Simulation summary

r2SCAN+rVV10 predicts that Al4CO4 (space group Cmc21, #36) has an enthalpy of formation of -2.5 eV/atom. In the lab, it shows a formation enthalpy of -2303 kJ/mol (powder, 298.15 K, vapour pressure measurements).
r²SCAN gives a neutral aluminum vacancy defect in AlC3Y3 (space group Pnma, #62) (remark: unsure) a ΔM_tot per vacancy of 0.00 μB.
r²SCAN gives Co5Si (space group P4/mmm, #123) a computed electronic band gap of 0.0 eV.
r²SCAN predicts that hydrogen at an interstitial site in Al24OsRe23Si24 (space group Amm2, #38) has a binding energy (BE) of one additional H atom of -1.57 eV and a lattice volume expansion due to a single hydrogen interstitial of 3.2 Å³.
HSE06 gives AgGeH3I3P (space group Cc, #9) a computed electronic band gap of 2.3 eV.
r2SCANh gives BiO48Sb31 (space group P1, #1) a computed electronic band gap of 3.2 eV.
r²SCAN predicts that CsHf2OSb2 (space group P4/mmm, #123) has an enthalpy of formation of -1.4 eV/atom.
HSEsol predicts that ordered Ge0.5Si0.5O2 (space group C2/c, #15) has an enthalpy of formation of -2.3 eV/atom.